First-principles data

hafnium germanate (HfGeO4) in P4/mmm, No. 123 / PET-OMat-S (machine-learned potential) (remark: without LO-TO splitting) / highest-frequency Γ mode without LO–TO splitting 666 cm^-1
triclinic bismuth niobate / MACE-MPA-0+D3(BJ) (machine-learned potential) / E_form -2.3 eV per atom
InGaAl2O6 in Cm, +1.5% uniaxial strain along [001], other dimensions held / PBE / calculated smallest direct gap 2.670 eV
ordered BeTe0.5S0.5 in P-4m2, No. 115 / PBEsol (remark: doubtful: it includes the strain energy of another functional's geometry) / E_form -0.6 eV per atom
Tl4SnS4 in P-43m, No. 215 / PBE0@PBE / calculated bandgap 2.3 eV [measured: Tl4SnS4 (P21/c): band gap 1.31 eV]
SnSi5 in P3m1, No. 156 / PBE+rVV10L (remark: doubtful) / elastic tensor component C44 41.78 GPa / VRH Poisson's ratio 0.258 / Vickers hardness predicted by an empirical model 6.608 GPa / longitudinal wave speed c_L in a polycrystal 6.503 km/s / transverse elastic wave velocity in the polycrystal 3.713 km/s / Θ_D (elastic) 434.6 K
hcp yttrium, +1.5% uniaxial strain along [11-20] / LDA (remark: without LO-TO splitting) / highest-frequency Γ mode without LO–TO splitting 155 cm^-1
InAlO3 in P63/mmc / GW (G0W0 from PBE) / calculated smallest direct gap 4.433 eV
hafnium dioxide (HfO2) in C2/m, No. 12, -1.6% biaxial strain in the (100) plane / HSE06@PBE / calculated bandgap 6.9 eV [measured: unstrained HfO2 (phase not stated): band gap 5.6 eV]
MgSn5O6 in P4mm, No. 99, +3% biaxial strain in the (001) plane, other dimensions held / rev-vdW-DF2 / strain energy per atom 15.71 meV per atom / mean biaxial stress (tension positive) 4.644 GPa
zirconium diboride (ZrB2) in P6/mmm, No. 191, on the lattice of TaB2 / PET-OMat-S (machine-learned potential) / G_H 294.8 GPa / VRH-averaged elastic modulus E 691.7 GPa / elastic tensor component C11 704.1 GPa / elastic tensor component C12 102.9 GPa / elastic tensor component C13 233.0 GPa / elastic tensor component C33 633.5 GPa [measured: unstrained ZrB2 (P6/mmm): shear modulus 220 GPa (ceramic), Young's modulus 500 GPa (ceramic, 298 K, hot-pressed, transverse direction, some anisotropy, pulse-echo), C11 567.8 GPa (single crystal, 300 K), C12 56.9 GPa (single crystal, 300 K), C33 436 GPa (single crystal, 300 K, rectangular parallelepiped resonance); unstrained ZrB2 (hexagonal, P6/mmm): C13 121 GPa]
SnS, sheet, on the lattice of SnSe / SevenNet-0 (machine-learned potential) / lowest zone-center optical phonon frequency (negative if imaginary) 51.58 cm^-1
LiRuIn2 in Fm-3m, No. 225 / MS2 / density of states within about 0.2 eV of the Fermi energy 0.494 states/eV per atom / mean carrier speed at the Fermi energy 6.478 10⁵ m/s
YFe2 in P63/mmc, No. 194, +2.25% biaxial strain in the (0001) plane / revPBE / total magnetic moment per atom 1.1 Bohr magnetons per atom [measured: unstrained YFe2 (cubic, Fd-3m): saturation moment per atom 0.967 μB (magnetization)]
ZrWO5 in Amm2, No. 38 / r²SCAN (remark: doubtful: it includes the strain energy of another functional's geometry) / E_form -2.8 eV per atom
ordered Hf0.5Zr0.5O2 in I41/a, No. 88 / SevenNet-l3i5 (machine-learned potential) / E_form -3.4 eV per atom